Computed values

Formula, Space group, System, Functional, Result, experiment
C₆H₆N₂O₂Te, "P-1, triclinic", at 1 GPa, rVV10, volume per atom 11 Å³ per atom, -
Cl₆MgSn₂, "C2/m, monoclinic", -, HSE06, effective mass of electrons 0.60 m0, -
zinc-blende gallium(III) nitride, -, -1.6% uniaxial strain along [110], GGA-PBEsol, theoretical minimum direct band gap 1.684 eV, "unstrained GaN (zincblende, F-43m): band gap 3.3 eV (0 K)"
Ni₂P₂U, "I4/mmm, tetragonal", +0.75% uniaxial strain along [110], GGA-PBEsol, lattice parameter a 3.723 Å; cell parameter along the c axis 9.800 Å; density 10.20 g/cm³; ⟨dNN⟩ 2.378 Å; d_min(P–first shell) 2.253 Å; distance from P to its farthest first-shell neighbor 2.362 Å, -
GaH₆La, "R-3m, rhombohedral", -, GGA-PBEsol, density of states within about 0.2 eV of the Fermi energy 0.088 states/eV per atom; elastic stiffness c11 140.2 GPa; elastic stiffness c12 51.78 GPa; elastic stiffness c13 30.22 GPa; elastic stiffness c33 88.13 GPa; elastic stiffness c44 0.36 GPa, -
BaGeS₄Sr, "P2₁/m, monoclinic", "-2.4% uniaxial strain along [100], other dimensions held", LDA, theoretical bandgap 2.4 eV, -
Ir6GaAl5, Cmmm, -, r²SCAN, volume per atom 13 Å³ per atom, -
AgF₆Zr, "Fm-3m, cubic", -, GGA-PBEsol, ΔEf -2.7 eV/atom, -
Na₂CrO₄ (disodium chromate), "R-3, rhombohedral", +0.5% biaxial strain in the (0001) plane, r²SCAN, volume per atom 15 Å³ per atom, unstrained Na2CrO4 (Cmcm): volume 13.84 Å³/atom (diffraction)
CaCu₄In, "F-43m, cubic", -, GGA-PBEsol, volume per atom 15 Å³ per atom, -
MoTa₇, "Pmmm, orthorhombic", -, HSE06, density of states within about 0.2 eV of the Fermi energy 0.792 states/eV per atom, -
AgGe₂P₃, "Cc, monoclinic", -, optPBE-vdW, volume per atom 22 Å³ per atom, -
V3Ni2, C2/c, -, HSE06, theoretical bandgap 0.0 eV, -
Mo₂S₅Ta₂Te₃, "P3m1, trigonal", -, r2SCAN+rVV10, density 7.112 g/cm³; ⟨dNN⟩ 2.522 Å; lattice parameter a 3.381 Å; cell parameter along the c axis 25.88 Å; average Ta-site bond length (6 nearest neighbors) 2.548 Å, -
C18H10F3NO6S4, P-1, at 3 GPa, r2SCAN+D3(BJ), wavenumber of the lowest-lying optical phonon at the Brillouin zone centre (negative if imaginary) 35.01 cm⁻¹, -
Al₂TiO₅ (aluminium titanate), "Pnnm, orthorhombic", +3% biaxial strain in the (010) plane, PET-MAD-S 1.6 (machine-learned potential), volume per atom 12 Å³ per atom, -